DFT results

## full-Heusler MnRh2Ge, (110) slab, 4.3 Å film
r2SCAN results
calculated band gap: 0.00 eV

## zincblende indium phosphide [#216], (110) slab, 10.5 Å film
LDA results
electron affinity χ: 4.55 eV
experiment: electron affinity 4.4 eV ((110) face, derived from the photoelectric threshold)

## 1T-PtSSe, nanosheet, 3 layers
PBEsol results
remark: doubtful
N(E) within ~0.2 eV of E_F: 0.158 states/eV per atom

## InAl2P3 [#44], neutral Al-on-P antisite defect (AlP) (next to 2 Al and 2 In), 30-atom cell
PBEsol results
avg. 1NN radial relaxation around the defect (+ outward, − inward): 0.107 angstrom
largest host-atom relaxation distance: 0.230 angstrom

## W2MoGe2Si4 [#44], (010) slab, 9.8 Å film
r2SCAN results
N(E) within ~0.2 eV of E_F: 0.544 states/eV per atom

## zincblende SiGe [#216], (110) slab, 9.8 Å film, hydrogen-capped
PBEsol results
electron affinity χ: 3.51 eV

## In2GaAlSe6 [#8], nanosheet, 2 layers
PET-OMat-S+D3(BJ) (machine-learned potential) results
energy of cleavage: 0.30 J/m²

## Ag4WO4 [#139], (001) slab, 9.7 Å film
revTPSS results
valence band maximum below the vacuum level: 5.20 eV